Calculations on the yttrium cobalt ruthenium phosphide Y2Co3RuP4 (C222) with PBEsol yield a total magnetic moment per atom of 0.1 μB per atom.
With r²SCAN, we obtain for Ag2HgSiSe4 (Pmn2_1) a calculated E_gap of 0.4 eV.
Calculations on intermetallic BaMgPd2Zn2 (P-3m1) (+1% biaxial strain in the (11-20) plane) with GAM (remark: without LO-TO splitting) yield a highest optical phonon frequency at Γ of 231 cm^-1.
With r²SCAN, we obtain for the chromium aluminum hydride CrAlH6 (R-3) a total magnetic moment per atom of 0.4 μB per atom.
With WC, we obtain for RbIBrCl (R3m) a calculated E_gap of 1.7 eV.
Calculations on ordered W0.25Mo0.75S1.5Te0.5 (P3m1) with PBEsol (remark: doubtful: it includes the strain energy of another functional's geometry) yield an E_f of -0.7 eV/atom.
Calculations on ordered In0.25Al0.75P0.25As0.75 (Pmm2) (-2% uniaxial strain along [010]) with optB88-vdW yield an atomic volume of 24 A^3/atom.
With PET-OMAD-S (machine-learned potential), we obtain for CdMg2SeTe2 (I-4m2) a single-crystal elastic constant C44 of 17.50 GPa, a Poisson's ratio (Voigt–Reuss–Hill average) of 0.358, a longitudinal wave velocity of the polycrystalline aggregate of 3.540 km s⁻¹, a transverse wave speed cT in a polycrystalline solid of 1.666 km s⁻¹ and a ΘD (elastic) of 177.6 K.
Calculations on the beryllium cadmium mercury selenide BeCdHgSe3 (P3m1) (on the lattice of BeCdHgS3) with r²SCAN yield a calculated minimum direct band gap of 0.981 eV.
With PBEsol, we obtain for KHg2BSe2S2 (Pmn2_1) (on the lattice of AgHg2BSe2S2) (remark: without LO-TO splitting) a highest optical phonon frequency at Γ of 698 cm^-1.
Calculations on rhombohedral MoB2 with PBEsol yield an atomic volume of 9 A^3/atom. Experiment gives MoB2 (P6/mmm) a volume of 8.14 Å³/atom (diffraction).
With r²SCAN, we obtain for CsTlCaBrI3 (Imm2) an E_f of -1.7 eV/atom.